With DFT-PBE, we obtain for cubic MnZr2Al in Fm-3m, no. 225 a density of 6.146 g/cm³, a mean distance to the nearest neighbour of 2.852 Å, a lattice constant a of 6.586 Å and a mean distance from the Mn site to its 8 nearest neighbours of 2.852 Å.

With DFT-r2SCAN, we obtain for a sheet of HfZrSn2S8 an electron affinity of 5.28 eV.

With PBE+U, we obtain for Li2HgFeF7 in Imma a volume of 12.8 Å³ per atom.

Calculations on ZnHgSSe in R3m (on the lattice of CdHgSSe) with DFT-PBEsol yield a lowest optical phonon at the zone centre (negative if imaginary) of 38.91 cm⁻¹.

With GFN1-xTB (tight binding), we obtain for trigonal In6SbAs5 in P3m1, no. 156 (uniaxially strained by -2% along [0001]) an energy relative to the unstrained cell of 1.779 meV/atom and a uniaxial stress, positive in tension of -0.952 GPa.

With DFT (LDA), we obtain for wurtzite ZnO in P63mc, no. 186 (uniaxially strained by -2% along [1-100]) (remark: without LO-TO splitting) a highest zone-center phonon of 559 cm⁻¹. Measurements on unstrained ZnO (P63mc) find a highest zone-centre phonon of 551.7 cm⁻¹ (single crystal, 10 K, inelastic neutron scattering).

With r2SCAN+D3(BJ), we obtain for tetragonal HfSn3S8 in P-4m2, no. 115 (pressurized to 4.5 GPa) a volume of 20.8 Å³ per atom.

Calculations on orthorhombic CaSnZr2O6 in Pmm2, no. 25 with DFT-PBE yield a density of 4.747 g/cm³, a mean distance to the nearest neighbour of 2.076 Å, a lattice constant a of 3.892 Å, a lattice constant b of 8.005 Å, a lattice constant c of 4.909 Å and a mean distance from the Ca site to its 8 nearest neighbours of 2.579 Å.

Calculations on orthorhombic TlTaS3 in Pnma, no. 62 with PBE0@PBE yield a calculated smallest direct gap of 1.921 eV. Measurements on it find an optical gap of 0.78 eV (at an unstated temperature).

Calculations on WZ InAs (+2.4% isotropic strain within the (11-20) plane) with DFT (LDA) yield a volume of 28.3 Å³ per atom. In the lab, unstrained InAs (F-43m) shows a volume of 27.79 Å³/atom (diffraction).

Calculations on Au4Ag5Sn3 in P3m1 (+1.2% biaxial strain in the (0001) plane) with PET-OMat-S (machine-learned potential) yield a volume of 20.0 Å³ per atom.

With SCAN, we obtain for a two-dimensional (2D) nanosheet of Hf4TiSnS12 an ionization energy of 6.62 eV.